DFT results

With r2SCAN, we obtain for orthorhombic Ta3Ru4Cu [Pmmm] (ε_[001] = -1%, uniaxial) a density of states within about 0.2 eV of the Fermi energy of 0.294 states/eV per atom, an energy relative to the unstrained structure of 1.229 meV/atom and a uniaxial stress (tension positive) of -2.431 GPa.
Calculations on tetragonal YbTaO4 [I4_1/amd] with PET-OMat-S (machine-learned potential) yield an elastic stiffness c11 of 238.9 GPa, an elastic stiffness c12 of 81.38 GPa, an elastic stiffness c13 of 85.12 GPa, an elastic stiffness c33 of 242.6 GPa and an elastic stiffness c44 of -2.24 GPa.
Calculations on triclinic Ag4Tl4S6TeSe [P1] (uniaxial strain ∥ [001]: +3.6%, transverse dimensions constant) with r2SCAN (remark: doubtful: the gap is so narrow that the bands may be crossed or inverted) yield a theoretical VBM–CBM gap of 0.0 eV.
Calculations on tetragonal MnCu4ZnInGa [P4/mmm] with r2SCAN (remark: doubtful: it includes the strain energy of another functional's geometry) yield a formation energy per atom of 0.0 eV/atom.
Calculations on tetragonal CI4 [I-42m] (ε_[110] = +0.8%, uniaxial) with HSE06+D3 yield an a of 6.482 Å, a c-axis lattice parameter of 9.742 Å, a density of 4.217 g cm⁻³, a mean nearest-neighbour distance of 2.151 Å, a minimum first-shell distance around I of 2.151 Å and a distance from iodine to the furthest atom in its first coordination sphere of 2.151 Å. Measurements on unstrained CI4 (I-42m) find a = 6.42, c = 9.576 Å (298 K, neutron powder diffraction). Measurements on unstrained CI4 (phase not stated) find a density of 4.32 g/cm³.
Calculations on cubic W3Au [Pm-3n] (ε_[111] = -0.8%, uniaxial) with EAM (force field) yield a cell volume per atom of 17 Å³ per atom.
Calculations on rhombohedral Al8PAs4Sb3 [R3m] with PET-MAD-S 1.6 (machine-learned potential) yield a bulk modulus of 61 GPa.
With r2SCAN, we obtain for Cd6S2SeTe3 [P3m1] (-2.4% biaxial strain in the (10-10) plane) a cell volume per atom of 30 Å³ per atom.
Calculations on monoclinic NiZn13 [C2/m] with PBEsol yield a density of 7.874 g cm⁻³, a mean nearest-neighbour distance of 2.511 Å, an a of 10.60 Å, a unit-cell parameter b of 7.388 Å, a c-axis lattice parameter of 4.984 Å and a conventional unit cell angle β of 100.9 degrees.
Calculations on cubic ScIr2Al [Fm-3m] with optB86b-vdW yield a theoretical VBM–CBM gap of 0.0 eV.
With PBEsol, we obtain for In5P4Sb [I-4m2] (+0.75% uniaxial strain along [001]) an energy relative to the unstrained structure of 0.242 meV/atom and a uniaxial stress (tension positive) of 0.407 GPa.
With PET-OMAD-S+D3(BJ) (machine-learned potential), we obtain for rhombohedral Y5Sc3As2P6 [R-3m] a formation energy per atom of -1.6 eV/atom.